Compound; Space group; Case; experiment; Method; Result
Bi2Ge3O9; P63/m, hexagonal; -; a = 7.006, c = 9.786 Å (diffraction); HSE06 hybrid DFT; "cell length a 7.051 angstrom; lattice parameter c 10.02 angstrom"
stannite-type copper cadmium tin selenide; -; -; a = 5.819 Å (tetragonal); r2SCAN meta-GGA; "cell length a 5.854 angstrom; lattice parameter c 11.47 angstrom"
ordered Hf1.5Zr0.5BiP; P3m1, trigonal; -; -; r2SCAN meta-GGA; "cell length a 3.846 angstrom; lattice parameter c 13.39 angstrom; crystal density 10.71 g/cm³; average nearest-neighbour interatomic distance 2.684 angstrom; shortest nearest-neighbor distance 2.569 angstrom"
Ba2Ca2As2O; I4/mmm, tetragonal; As-site Ge (Ge_As), 1 in 10; -; r2SCAN meta-GGA; "cell length a 4.732 angstrom; lattice parameter c 16.93 angstrom; average of the 9 shortest interatomic distances from the doping site 3.342 angstrom; volume change per atom 0.447 %"